First-principles data

Q: What does r²SCAN+U give for Y2FeRuO7 (space group Imma, No. 74)?
A: The magnetisation μ0M is 0.18 T.

Q: What does DFT (r2SCAN) give for La4Ag2InAl (space group R-3m)?
A: The magnetisation μ0M is 0.034 T and the spin polarization at the Fermi level is 30 %.

Task: estimate the DFT (r2SCAN) result for MnFe2Rh3 (space group P4/mmm).
Answer: magnetisation μ0M 1.96 T and spin polarization at the Fermi level -19 %

Task: estimate the DFT (r2SCAN) result for RuIrS4 (space group P2_1/c, No. 14).
Answer: magnetisation μ0M 0.047 T and spin polarization at the Fermi level 26 %

Task: estimate the DFT (r2SCAN) result for Rb2EuF4 (space group I4/mmm, No. 139).
Answer: magnetisation μ0M 0.51 T and spin polarization at the Fermi level 89 %

Task: estimate the DFT (r2SCAN) result for Sr3Ca2Ga2 (space group C2/m, No. 12).
Answer: magnetisation μ0M 0.009 T and spin polarization at the Fermi level -28 %

Task: estimate the DFT (r2SCAN) result for Ba4Zn3Si (space group Pmm2).
Answer: magnetisation μ0M 0.037 T and spin polarization at the Fermi level 5 %

Q: What does DFT (r2SCAN) give for La4Ag3In2 (space group C2/m, No. 12)?
A: The magnetisation μ0M is 0.043 T and the spin polarization at the Fermi level is 32 %.

Q: What does DFT (r2SCAN) give for Co3SnTe5 (space group P2/m, No. 10)?
A: The magnetisation μ0M is 0.075 T and the spin polarization at the Fermi level is 75 %.

Task: estimate the DFT (r2SCAN) result for NiIrPt2 (space group Cmmm).
Answer: magnetisation μ0M 0.32 T and spin polarization at the Fermi level -13 %

Q: What does r²SCAN+rVV10 give for Pb2UCl8 (space group C2/m, No. 12)?
A: The magnetisation μ0M is 0.072 T.

Q: What does DFT (r2SCAN) give for UCoSn (space group P-62m, No. 189)?
A: The magnetisation μ0M is 0.42 T and the spin polarization at the Fermi level is 60 %.
Experiment gives it a saturation moment per atom of 0.4033 μB.

Q: What does r²SCAN+rVV10 give for Cs3Ce2US6 (space group C2/m)?
A: The magnetisation μ0M is 0.16 T.

Task: estimate the DFT (r2SCAN) result for GdAgTl (space group P-6m2, No. 187).
Answer: magnetisation μ0M 1.21 T and spin polarization at the Fermi level 44 %

Q: What does r²SCAN+U give for SrInMoF6 (space group P-31c, No. 163)?
A: The magnetisation μ0M is 0.21 T.

Q: What does DFT (r2SCAN) give for FeSbTe (space group P2/m)?
A: The magnetisation μ0M is 0.033 T and the spin polarization at the Fermi level is 34 %.

Q: What does DFT (r2SCAN) give for Sc5FeCu4 (space group P4/mmm, No. 123)?
A: The magnetisation μ0M is 0.090 T and the spin polarization at the Fermi level is -21 %.

Q: What does r²SCAN+U give for Fr2NaPuI6 (space group Fm-3m)?
A: The magnetisation μ0M is 0.12 T.

Task: estimate the DFT (r2SCAN) result for Mn3CoSi4 (space group R3).
Answer: magnetisation μ0M 0.79 T and spin polarization at the Fermi level -58 %

Task: estimate the DFT (r2SCAN) result for Ba4SrAg2 (space group P2_1/m, No. 11).
Answer: magnetisation μ0M 0.020 T and spin polarization at the Fermi level -10 %

Q: What does DFT (r2SCAN) give for Sr2InPuO6 (space group P21/c)?
A: The magnetisation μ0M is 0.24 T.

Q: What does DFT (r2SCAN) give for Ni9Pt2Sb (space group P4/mmm, No. 123)?
A: The magnetisation μ0M is 0.47 T and the spin polarization at the Fermi level is -62 %.

Task: estimate the DFT (r2SCAN) result for AmMoO5 (space group P21/c).
Answer: magnetisation μ0M 0.59 T

Task: estimate the DFT (r2SCAN) result for CuMnSbS4 (space group Imma, No. 74).
Answer: magnetisation μ0M 0.33 T and spin polarization at the Fermi level 34 %

Task: estimate the r²SCAN+rVV10 result for Y2GaTe (space group Cmcm, No. 63).
Answer: magnetisation μ0M 0.019 T and spin polarization at the Fermi level -6 %

Q: What does DFT (r2SCAN) give for La5YMg6 (space group Cmmm, No. 65)?
A: The magnetisation μ0M is 0.004 T and the spin polarization at the Fermi level is 1 %.

Q: What does DFT (r2SCAN) give for Sc5NiIn4 (space group P4/mmm, No. 123)?
A: The magnetisation μ0M is 0.026 T and the spin polarization at the Fermi level is 11 %.

Task: estimate the DFT (r2SCAN) result for Nb5Co (space group Cmmm, No. 65).
Answer: magnetisation μ0M 0.097 T and spin polarization at the Fermi level 16 %

Task: estimate the DFT (r2SCAN) result for iron palladium (space group Pmma, No. 51).
Answer: magnetisation μ0M 1.49 T and spin polarization at the Fermi level -60 %
Measurements on FePd (P4/mmm) find a saturation magnetisation of 1.382 T.

Task: estimate the DFT (r2SCAN) result for MgNi8 (space group I4/mmm, No. 139).
Answer: magnetisation μ0M 0.55 T and spin polarization at the Fermi level -69 %

Q: What does DFT (r2SCAN) give for Ti5Ru (space group P6_3/mmc, No. 194)?
A: The magnetisation μ0M is 0.18 T and the spin polarization at the Fermi level is -17 %.

Task: estimate the DFT (r2SCAN) result for Fe2RhAu (space group Pmmm, No. 47).
Answer: magnetisation μ0M 1.47 T and spin polarization at the Fermi level -66 %